Calculated properties

We ran GW (G₀W₀@PBE) on alpha-LiGaO2 (R-3m) (-0.5% uniaxial strain along [0001]) and found that its calculated min. direct gap is 6.319 eV. As measured, unstrained LiGaO2 (Pna21) has a band gap of 5.6 eV (powder, optical band gap). We ran rVV10 on BiTe (P-3m1) and found that its mean atomic volume is 36.3 Å^3/atom. In experiments on it, the volume is 33.94 Å³/atom (diffraction). We ran PBE on AgO (P42/mmc) (-1.6% biaxial strain in the (001) plane) and found that its mean atomic volume is 15.0 Å^3/atom. Experimentally, unstrained AgO (C2/c) has a volume of 13.33 Å³/atom (diffraction). We ran LDA on BaZn2As2 (Pnma) (-3% uniaxial strain along [100]) and found that its maximum distance from As to its first-shell neighbors is 2.562 Å and its average transverse strain is 0.792 %.